Computed values

When Rh5Sc3Pr4O18 (P21/c) is calculated with HSE (remark: 4f levels left out), the theoretical band gap is 2.5 eV. When Cs2SiP2 (Ibam) is calculated with r²SCAN, of the electrons alone, at long wavelengths, the refr. index is 2.283 and the Δn is 0.442. When CsLa(SeO4)2 (P21/c) is calculated with r²SCAN, the average volume per atom is 17 Å³/atom. When BiPd (Cmcm) is calculated with r²SCAN, the volumetric mass density is 12.19 g/cm^3, the energy relative to competing phases is 47 meV per atom, the cohesive energy E_c is 3.44 eV atom⁻¹ and the density of states at the Fermi level is 0.43 per eV per atom. Measurements on BiPd (sobolevskite, P63/mmc) find a density of 11.88 g/cm³ (X-ray density). When Be2CuTlTe4 (Pc) is calculated with a learned potential, harmonic, on a structure that the potential relaxed and DFT didn't, the frequency of the softest zone-centre optic mode with a machine-learning interatomic potential (negative when imaginary) is 37 1/cm, the MLIP highest zone-center phonon frequency without the non-analytical correction is 492 1/cm, the phonon ω_min over cell-doubling q (ML potential, < 0 if imaginary) is 32 1/cm, the most negative phonon frequency (MLIP, 0 if no imaginary modes) is 0 1/cm, the maximum phonon frequency (machine-learning potential) is 502 1/cm and the mean phonon frequency ⟨ω⟩ (MLIP) is 195 1/cm. When RbYS2 (R-3m) is calculated with HSE, the theoretical band gap is 3.3 eV. Measurements on RbYS2 (R-3m) find a band gap of 4.04 eV (doped, band edge in photoluminescence excitation). When Ni2CaGe2 (P-3m1) is calculated with r²SCAN, the magnetic moment per atom is 0.0 μB/atom. When Ni2BaRaO6 (P-6m2) is calculated with r²SCAN+U, the E_form is -1.8 eV atom⁻¹. We ran r²SCAN's bands fitted to HSE06's (with spin-orbit coupling) on Al4O9B2 (Cmc21) (temperature: 300, bands: hse06, carriers: holes, doping: 19) and found that its E_CBM − E_VBM of the bands used (HSE06+SOC) is 7.19 eV. When Hf2B3Cl (P-3m1) is calculated with r²SCAN+rVV10, the average volume per atom is 12 Å³/atom. When ThRhSb (F-43m) is calculated with r²SCAN, the static dielectric constant is 26. When Th2SiP6O21 (P-1) (no spin) is calculated with r²SCAN, the E_form is -2.8 eV atom⁻¹. We ran r²SCAN on β-nickel(II) sulfide and found that its volumetric mass density is 5.43 g/cm^3, its energy relative to competing phases is 32 meV per atom, its cohesive energy E_c is 4.26 eV atom⁻¹ and its density of states at the Fermi level is 0.38 per eV per atom. Experimentally, it has a density of 5.5 g/cm³ (millerite, specific gravity) and a cohesive energy of 4.12 eV per atom (millerite). When WZ indium arsenide is calculated with HSE06, on the structure from r²SCAN+rVV10, the electronic contribution to the relative permittivity at the HSE06 level is 11.26. In experiments on InAs (cubic, F-43m), the electronic permittivity is 12.25. When CoLi3F5 (P3) is calculated with r²SCAN+U, the volumetric mass density is 3.46 g/cm^3 and the energy relative to competing phases is 20 meV per atom. When MoV4O13 (P1) is calculated with r²SCAN, the volumetric mass density is 3.61 g/cm^3, the energy relative to competing phases is 19 meV per atom and the cohesive energy E_c is 5.77 eV atom⁻¹.